Calculated properties

## titanium platinum palladium silicide Ti2PtPdSi4 [Pm, monoclinic], -3.6% biaxial strain in the (100) plane, other dimensions held
rVV10 results
DOS within ~0.2 eV of E_F: 0.395 states/eV per atom
E_strain: 46.27 meV per atom
average in-plane stress (tensile positive): -13.73 GPa

## ordered GaP0.25As0.75 [Amm2, orthorhombic]
GW (G0W0@PBEsol) results
calculated energy gap: 1.15 eV
experiment: GaP0.25As0.75 (alloy, F-43m): band gap 1.72 eV (film, photoluminescence)

## PSbScV [P6_3mc, hexagonal], +2.25% shear strain between [0001] and [11-20]
revPBE results
remark: doubtful
DOS within ~0.2 eV of E_F: 0.332 states/eV per atom

## rutile hafnium oxide, -1% biaxial strain in the (001) plane
PBE results
E_strain: 3.147 meV per atom
average in-plane stress (tensile positive): -3.734 GPa

## tungsten zirconium sulfide WZrS4 [P-6m2, hexagonal], +1.5% biaxial strain in the (0001) plane
PBE+D3(BJ) results
E_strain: 6.588 meV per atom
average in-plane stress (tensile positive): 3.498 GPa

## chromium(II,III) fluoride [C2/c, monoclinic]
LDA results
ΔH_f: -2.49 eV per atom

## ordered MoGe0.5Sn0.5 [P-6m2, hexagonal], at 4 GPa
PBE results
volume: 17.2 Å³ per atom

## ordered InP0.5Sb0.5 [R3m, rhombohedral], on the lattice of In2PAs
PBE+D3 results
calculated energy gap: 0.00 eV

## tantalum disulfide, ultrathin sheet
PBE results
unit cell dimension a: 3.379 Å
nearest-neighbor distance averaged over all atoms: 2.481 Å
thickness between the outermost atoms: 3.064 Å
distance from tantalum to the closest atom in its first coordination shell: 2.481 Å
d_max from Ta to its first coordination shell: 2.481 Å

## ordered Zr0.5Ti0.5Si0.5Ge0.5 [Pmm2, orthorhombic], +1.5% uniaxial strain along [100]
PET-OMat-S (machine-learned potential) results
volume: 17.3 Å³ per atom

## ordered MoS0.5SeTe0.5 [P3m1, trigonal]
LDA results
calculated energy gap: 0.41 eV

## copper scandium gallium oxide Cu2ScGaO4 [P-3m1, trigonal]
PBE0 results
calculated smallest direct gap: 3.896 eV

## Sc-Ir-Cu-Al compound Sc4IrCuAl2 [R-3m, rhombohedral]
PBE results
volume: 18.2 Å³ per atom

## aluminum sulfide [R-3, rhombohedral]
PBE results
volume: 18.0 Å³ per atom

## η2-AlCu [C2/m, monoclinic], +2.4% biaxial strain in the (001) plane
rev-vdW-DF2 results
DOS within ~0.2 eV of E_F: 0.213 states/eV per atom

## Fe-Co-Pt-Cu compound Fe5Co6Pt2Cu [P4mm, tetragonal]
PBEsol results
calculated energy gap: 0.00 eV

## barium aluminum zirconium oxide BaAl2ZrO6 [Imm2, orthorhombic]
PBEsol results
unit cell dimension a: 5.454 Å
b-axis lattice constant: 7.514 Å
unit-cell parameter c: 5.325 Å
crystal density: 5.760 g/cm3
nearest-neighbor distance averaged over all atoms: 1.992 Å

## barium lead titanium oxide BaPbTi2O6 [Fm-3m, cubic]
HSE06 results
calculated smallest direct gap: 3.290 eV

## magnesium tin oxide MgSn3O4 [Cm, monoclinic]
PBE results
crystal density: 5.072 g/cm3
nearest-neighbor distance averaged over all atoms: 2.066 Å
unit cell dimension a: 14.12 Å
b-axis lattice constant: 3.321 Å
unit-cell parameter c: 7.090 Å
lattice angle β of the conventional cell: 118.9 °

## ordered Ca0.5Ba0.5HfO3 [P4/mmm, tetragonal]
PBE results
CBM effective mass: 0.49 mₑ

## Ta2Nb4C3 [P-3m1], +0.75% uniaxial strain along [1-100]
SevenNet-l3i5 (machine-learned potential) results
volume: 14.3 Å³ per atom

## scandium iron antimonide Sc6FeSb2 [P-62m, hexagonal], -3% biaxial strain in the (0001) plane
PBE results
DOS within ~0.2 eV of E_F: 0.909 states/eV per atom

## ordered Ta0.5Nb0.5C [P-6m2, hexagonal]
PET-OMAD-S (machine-learned potential) results
K_0: 240 GPa

## ordered K0.4Na0.6I [I4/mmm, tetragonal]
PBEsol results
K_0: 14 GPa

## gallium aluminum nitride Ga2AlN3 [P3m1, trigonal], P3m1 order with 33% unlike pairs
PET-OMat-S (machine-learned potential) results
volume: 11.4 Å³ per atom

## Sc8InGaAl2N12 [P-1], -1.5% biaxial strain in the (001) plane
PBE results
E_strain: 7.680 meV per atom
average in-plane stress (tensile positive): -7.656 GPa

## bismuth oxysulfide [I4/mmm, tetragonal]
PBE results
volume: 18.2 Å³ per atom

## NbN [I41md], -0.75% biaxial strain in the (001) plane
r2SCAN results
remark: without LO-TO splitting
highest-frequency Γ mode without LO–TO splitting: 590 1/cm

## magnesium mercury zinc sulfide MgHgZnS3 [P3m1, trigonal], -2.4% biaxial strain in the (0001) plane
HSE06 results
calculated energy gap: 1.95 eV

## As3In6PSb2 [P3m1, trigonal], -1.2% biaxial strain in the (0001) plane
PET-MAD-S 1.6 (machine-learned potential) results
E_strain: 2.679 meV per atom
average in-plane stress (tensile positive): -1.230 GPa

## calcium copper hafnium oxide CaCuHfO4 [I4mm, tetragonal]
PBEsol results
crystal density: 7.184 g/cm3
nearest-neighbor distance averaged over all atoms: 2.028 Å
unit cell dimension a: 3.741 Å
unit-cell parameter c: 11.43 Å

## Fe2O14P4Sr [P-1, triclinic], spins ferromagnetic
PBEsol results
unit cell dimension a: 4.818 Å
b-axis lattice constant: 7.147 Å
unit-cell parameter c: 7.856 Å
crystal density: 3.521 g/cm3
nearest-neighbor distance averaged over all atoms: 1.617 Å
experiment: Fe2O14P4Sr (P-1): a = 4.795, b = 7.108, c = 7.83 Å (diffraction, on the paper's own axes)